Calculated properties

Compound, Space group, Case, measured, Method, Remark, Result
orthorhombic HfMgN2, Pnma, -, -, r2SCAN meta-GGA, -, V/N 10.9 Å³/atom
corundum-type V2O3, R-3c, -, -, r2SCAN+U, without LO-TO splitting, highest-frequency Γ mode without LO–TO splitting 649 1/cm
rhombohedral BeNi3Sc2, R-3m, -, -, r2SCAN meta-GGA, -, shear modulus μ 63 GPa; modulus of elasticity in tension 163 GPa
hexagonal Ru6ZrP4, P-6m2, -, -, G0W0@r2SCAN, -, G0W0 electron lifetime at 2 eV 8.9 fs; electron inelastic mean free path λ at 2 eV in the G0W0 approximation 1.7 nm; electron inelastic mean free path λ at 5 eV in the G0W0 approximation 0.6 nm; quasihole lifetime at 2 eV from one-shot GW 5.5 fs; hole IMFP at 2 eV (G0W0) 0.9 nm
hexagonal Sn3BaO4, P-62c, -, -, "PBEsol, with HSE06's band energies", -, "relative contribution of acoustic phonons to the resistivity for conduction electrons, to the nearest 5 per cent 5 %; electron momentum scattering time 17 fs; electron mobility μe along the most favorable axis, from full electron–phonon matrix elements 55 cm2/V·s; magnitude of the Seebeck coefficient at an electron concentration of 10¹⁸ cm⁻³ in that model 380 uV/K; electron density-of-states effective mass (HSE06) 0.58 m_0; in-plane (basal) mobility of electrons in a uniaxial crystal 55 cm2/V·s"
U2Ni3Si6, Cmmm, -, -, r2SCAN meta-GGA, -, average interband ε2 from 800 to 2500 nm 37.0; average C_abs/V of a small sphere in water (λ = 700–1350 nm) 4.3 μm² per μm³; average C_abs/V of a small sphere in water (λ = 400–700 nm) 13.0 μm² per μm³
monoclinic WLuO4, P2/c, -, -, "r2SCAN+U, with HSE06's ε∞", -, highest zone-centre phonon wavenumber with the longitudinal-optical (LO) correction 828 1/cm; static birefringence Δn(0) 1.29
(101)-oriented monoclinic MoTi3B4 surface, Pm, -, -, r2SCAN meta-GGA, -, surface formation energy 3.33 J/m2
trigonal LaGeBO5, P3_1, -, -, Boltzmann equation in the hybrid HSE06, -, "proportion of lattice thermal conductivity due to interband phonon tunnelling at 300 K (Boltzmann transport, HSE06) 13.45 %; κL anisotropy (max/min) at 300 K from the HSE06 phonon BTE 1.89; lowest principal lattice thermal conductivity κ_lat at T = 300 K with the HSE06 hybrid functional 2.59 W m-1 K-1; avg. phonon linewidth/frequency (300 K, BTE, HSE06) 1.98 %; direction-averaged lattice thermal conductivity κ_lat at 300 K from the HSE06 phonon BTE 3.36 W m-1 K-1"
Aurivillius-phase Ta2Bi2CaO9, Cmc2_1, -, -, Boltzmann equation in r2SCAN, -, wave-like tunneling fraction of the lattice thermal conductivity at 300 K from the Boltzmann transport equation with r2SCAN 41.00 %; r2SCAN Boltzmann-transport lattice thermal conductivity anisotropy (highest/lowest direction) at 300 K 2.08; lowest principal lattice thermal conductivity at 300 K from the phonon Boltzmann equation with r2SCAN force constants 0.88 W m-1 K-1; r2SCAN BTE mode-averaged phonon linewidth normalized by frequency at 300 K 4.50 %; avg. lattice thermal conductivity (LTC) at 300 K with the r2SCAN meta-GGA 1.51 W m-1 K-1
rock-salt YAs, Fm-3m, "gap: HSE06, wavelength: 193, period: 100, width: 30, height: 150", -, "PBEsol, with independent particles", -, film refractive index at 193 nm 1.68; extinction coefficient k of the film at 193 nm 2.14
Li2In5, P4/mbm, (210) surface, -, r2SCAN meta-GGA, -, surface formation energy 0.50 J/m2
alpha-MnMoO4, C2/m, "gap: own, wavelength: 589, thickness: 30", "refractive index = 2.11 (mean index, strongly birefringent)", "r2SCAN+U with independent particles and r2SCAN+U's gap, at long wavelengths", -, static refractive index in the independent-particle approximation 2.15; Δn(ω→0) in the IPA 0.037
Mg2In2Se4S, P-3m1, -, -, HSE06 hybrid DFT, -, calculated band gap 1.62 eV
tetragonal Al3ZnLa, I4mm, -, -, r2SCAN meta-GGA, -, "λ × mean-squared phonon energy from r2SCAN (SOC correction included, if any) 129 meV²; logarithmically averaged phonon energy ħω_log 17.3 meV"
Sr2ZnS3, Pnma, (001) surface, -, r2SCAN+rVV10, -, surface formation energy 0.65 J/m2
tetragonal AlNaTe2, I4/mcm, -, -, r2SCAN+rVV10, -, "lattice contribution to the thermal conductivity along a at 300 K (Boltzmann transport, r2SCAN functional) 0.53 W m-1 K-1; b-axis κl at T = 300 K obtained by solving the BTE with the r²SCAN functional 0.53 W m-1 K-1; lattice thermal conductivity along the c axis at 300 K (BTE, r2SCAN) 1.97 W m-1 K-1; κ-weighted median phonon MFP (r2SCAN, BTE, 300 K) 4.8 nm; Tr(κL)/3 of the isotopically pure material at 300 K (BTE, r2SCAN functional) 1.02 W m-1 K-1; four-phonon (4ph) share of scattering among the phonons responsible for heat transport at 300 K from the Peierls–Boltzmann equation in r2SCAN 32.7 %"
triclinic In4Y4O11, P1, -, -, strained cells' stresses (r2SCAN), -, longitudinal elastic constant cl (input to AMSET) 217 GPa
monoclinic Al3AgSr2, Cm, -, -, r2SCAN meta-GGA, -, theoretical density 3.99 g/cm^3; energy above the convex hull of competing phases 20 meV atom⁻¹; cohesive energy (E_coh) 3.15 eV/atom; density of states at the Fermi level 0.63 per eV per atom
tetragonal Ti2Si, I4/mcm, -, -, "r2SCAN, at 300 K with vibrations", -, r2SCAN volume at 300 K including vibrational effects 15.56 Å³/atom
(100)-oriented cubic Hf3MgN4 surface, Pm-3m, -, -, DFT (PBEsol), -, surface formation energy 1.61 J/m2
tetragonal ThSb2, P4/nmm, -, volume = 28.97 Å³/atom (diffraction), r2SCAN+rVV10, -, V/N 29.5 Å³/atom
Ba3Zr2O7, I4/mmm, -, -, r2SCAN+rVV10, -, maximum acousto-optic figure of merit M2 for longitudinal waves 1.14 10⁻¹⁵ s³/kg; maximum n⁷p²/(ρv) for Brillouin scattering 44.6 10⁻⁹ m² s/kg; mean refractive index change per unit pressure 1.49 10⁻³ per GPa; maximum stress-optic constant C 3.49 per TPa
(151)-oriented orthorhombic InLa2N surface, Cmcm, -, -, r2SCAN meta-GGA, -, surface formation energy 0.84 J/m2